crystal	space group	case	expt.	theory	remark	result
rocksalt BaS	-	-	bulk modulus 55.1 GPa (high-pressure X-ray diffraction)	rSCAN	-	K0 44 GPa
simple cubic Si	-	at 10 GPa	Si (cubic, Fd-3m) at ambient pressure: band gap 1.12 eV (298 K)	DFT (r2SCAN)	-	calculated energy band gap 0.0 eV
GaAlSb2	P3m1	-4.5% biaxial strain in the (11-20) plane, other dimensions held	-	PET-OMat-S (machine-learned potential)	-	strain energy 47.66 meV atom⁻¹; mean in-plane normal stress in the tension-positive convention -6.037 GPa
ZnO	-	+3% biaxial strain in the (0001) plane, other dimensions held	-	DFT-PBEsol	-	average nearest-neighbor distance 2.012 angstrom; shortest O nearest-neighbour distance 2.012 angstrom; distance from oxygen to the furthest atom in its first coordination sphere 2.012 angstrom
fluorite-type SrCl2	-	-	electronic permittivity 2.86 (Lorentz-oscillator analysis of infrared reflectivity), refractive index 1.65 (at 589 nm)	DFT (r2SCAN)	-	average ε∞ 2.766; zero-frequency electronic refractive index (directional average) 1.663; signed birefringence (nε − nω) 0.000
HfWO5	Cm	+0.5% biaxial strain in the (100) plane	-	DFT-PBE	-	calculated smallest direct gap 0.950 eV
ScZn3B	Pm-3m	-	-	PET-MAD-S 1.6 (machine-learned potential)	-	K0 91 GPa
Cs2AuMnCl6	P-3m1	-	-	DFT (r2SCAN)	doubtful: it includes the strain energy of another functional's geometry	formation energy per atom -1.5 eV/atom
CuCNSe	R3m	-	-	DFT-PBEsol	-	lowest zone-center optical phonon frequency (negative if imaginary) 121.6 cm-1; average ε∞ 5.017; zero-frequency electronic refractive index (directional average) 2.240; signed birefringence (nε − nω) 0.442
La2NiAlO6	R-3	-	-	rSCAN	-	calculated energy band gap 0.0 eV
HgBr	I4/mmm	-1.6% uniaxial strain along [100]	unstrained HgBr (I4/mmm): density 7.51 g/cm³; unstrained HgBr (tetragonal, I4/mmm): a = 4.65, c = 11.1 Å (single crystal)	r2SCAN+D3(BJ)	-	lattice parameter c 11.29 angstrom; mass density 7.659 g/cm3; average nearest-neighbor distance 2.589 angstrom; shortest Hg nearest-neighbour distance 2.589 angstrom; distance from mercury to the furthest atom in its first coordination sphere 2.592 angstrom; average lateral strain 0.766 %
Re3Fe3Pt2	Amm2	-	-	DFT-PBEsol	-	cell parameter a 4.226 angstrom; unit cell dimension b 5.401 angstrom; lattice parameter c 9.244 angstrom; mass density 17.57 g/cm3; average nearest-neighbor distance 2.530 angstrom; shortest Pt nearest-neighbour distance 2.597 angstrom
C	-	sheet, +0.5% uniaxial strain in its plane, at right angles to a shortest lattice vector	-	rSCAN	-	lowest zone-center optical phonon frequency (negative if imaginary) 897.9 cm-1
Zr3C	P6322	on the lattice of Zr3O	-	DFT (LDA)	-	DOS near EF (about ±0.2 eV) 0.999 states/eV per atom
Sn3Al	P4/mmm	-	-	PET-OMAD-S (machine-learned potential)	without LO-TO splitting	maximum zone-center phonon frequency (no LO-TO splitting) 189 cm-1
VWO5	Pmma	-	-	PET-OMat-S (machine-learned potential)	-	lowest zone-center optical phonon frequency (negative if imaginary) -453.4 cm-1